First-principles data

| compound | symmetry | case | theory | remark | ω_max(Γ) [cm^-1] | experiment |
|---|---|---|---|---|---|---|
| orthorhombic Y₂PtAl | Amm2 | - | PET-MAD-S 1.6 (machine-learned potential) | without LO-TO splitting | 277 | - |
| tetragonal NaBaBi | P4/nmm | - | PET-OMat-S (machine-learned potential) | without LO-TO splitting | 162 | - |
| beta-HfMo₂O₈ | C2/c | +2% (001) biaxial strain | DFT (PBEsol) | without LO-TO splitting | 1005 | - |
| In2Ga6Se7S | P3m1 | - | r²SCAN+D3(BJ) | without LO-TO splitting | 319 | - |
| orthorhombic TiGaSi | Cmcm | -1.2% (001) biaxial strain | r2SCAN meta-GGA | without LO-TO splitting | 404 | - |
| NaAuS3 | C2/c | - | HSE06 hybrid DFT | without LO-TO splitting | 473 | - |
| rhombohedral AgI₃ | R-3m | - | DFT-LDA | without LO-TO splitting | 139 | - |
| HgGa4P4Se | R3m | - | DFT (PBEsol) | without LO-TO splitting | 369 | - |
| Rb3AsO4 | P63 | - | DFT (PBEsol) | without LO-TO splitting | 774 | - |
| trigonal InAl₃B₂P₆ | P3m1 | - | DFT (PBEsol) | without LO-TO splitting | 701 | - |
| wurtz-stannite MgCu₂SiSe₄ | - | [010] axis strained uniaxially by +2.4% | r2SCAN meta-GGA | without LO-TO splitting | 408 | - |
| tetragonal IrNiCu | I4mm | with the lattice vectors of CoNiCu | SevenNet-0 (machine-learned potential) | without LO-TO splitting | 302 | - |
| tetragonal TaCo₂Cu | P4/mmm | - | SevenNet-l3i5 (machine-learned potential) | without LO-TO splitting | 257 | - |
| cubic TiRh₇ | Fm-3m | +1% (001) biaxial strain | HSE06 hybrid DFT | without LO-TO splitting | 257 | - |
| tetragonal Bi₂O₂Se | I4/mmm | [001], [110] shear strain component = +3% | HSE06 hybrid DFT | without LO-TO splitting | 440 | - |
| rhombohedral Ga₃AlN₄ | R3m | - | r2SCAN meta-GGA | without LO-TO splitting | 785 | - |
| tetragonal YNbSe₄ | I4₁/a | - | MACE-MPA-0+D3(BJ) (machine-learned potential) | without LO-TO splitting | 217 | - |
| tetragonal Sr₂BaIn | P4mm | - | AM05 | doubtful: it relaxed to a cell whose proportions differ from the given one's by over 8%; without LO-TO splitting | 107 | - |
| rhombohedral SrMgPd₂ | R-3m | - | MACE-MPA-0 (machine-learned potential) | without LO-TO splitting | 258 | - |
| Cd3Zn2Se3STe | Cm | +2% uniaxial strain along [010] | Stillinger-Weber (force field) | without LO-TO splitting | 402 | - |
| MgLaAg2Al | I-4m2 | - | PET-OMat-S (machine-learned potential) | without LO-TO splitting | 250 | - |
| Sc3Al2N5 | R-3m | +2% biaxial strain in the (0001) plane | CHGNet 0.3.0+D3(BJ) (machine-learned potential) | without LO-TO splitting | 686 | - |
| rhombohedral YCa₂SbO₆ | R3 | - | r²SCAN+D3(BJ) | without LO-TO splitting | 734 | - |
| CsNaS | P-6m2 | - | vdW-DF-cx | without LO-TO splitting | 252 | - |
| rhombohedral NaLi₂SbBr₆ | R-3 | with the lattice vectors of NaLi₂AsBr₆ | r2SCAN meta-GGA | without LO-TO splitting | 283 | - |
| Hf3S3SeTe2 | P31m | +2.25% shear strain between [11-20] and [0001] | rVV10 | without LO-TO splitting | 276 | - |
| orthorhombic PdInSb | Fmmm | - | r2SCAN meta-GGA | without LO-TO splitting | 163 | - |
| triclinic ICl₃ | P-1 | at a pressure of 4 GPa | PET-OMAD-S+D3(BJ) (machine-learned potential) | without LO-TO splitting | 362 | - |
| HgSe | R3m | - | PET-MAD-S 1.6 (machine-learned potential) | without LO-TO splitting | 175 | HgSe (F-43m): highest zone-centre phonon = 133 cm⁻¹ (90 K, Raman scattering) |
| rhombohedral Mg₃Zr₂ | R-3m | - | r2SCAN meta-GGA | without LO-TO splitting | 253 | - |
| cubic NiAlP | F-43m | - | MACE-MPA-0 (machine-learned potential) | without LO-TO splitting | 266 | - |
| orthorhombic Nb₅Pt | Cmmm | - | r2SCAN meta-GGA | without LO-TO splitting | 241 | - |